orthorhombic VRh [Cmmm], -1.5% [010] uniaxial strain
functional: revTPSS
mean density of states in a window of roughly ±0.2 eV centred on E<sub>F</sub>: 0.748 states/eV per atom
mean magnitude of the group velocity on the Fermi surface: 2.774 10⁵ m/s

orthorhombic Sr<sub>7</sub>In<sub>3</sub>O<sub>2</sub> [Cmmm], +1% [100] uniaxial strain
functional: DFT-PBEsol
mean density of states in a window of roughly ±0.4 eV centred on E<sub>F</sub>: 0.486 states/eV per atom
strain energy E<sub>s</sub>: 0.384 meV per atom
stress along the uniaxial loading direction (positive for tension): 0.483 GPa

hexagonal boron nitride, -4.5% biaxial strain in (0001), no Poisson relaxation
functional: GFN1-xTB (tight binding)
computed lowest direct bandgap: 3.724 eV
measured: BN (hexagonal (layered), P63/mmc): smallest direct gap 6.42 eV (film, 300 K, photocurrent excitation spectroscopy)

Mg2Fe3Ga [R-3m]
functional: TPSS
mean density of states in a window of roughly ±0.2 eV centred on E<sub>F</sub>: 0.889 states/eV per atom
spin polarization near E<sub>F</sub>: -49.11 %
maximum local spin moment: 2.289 Bohr magnetons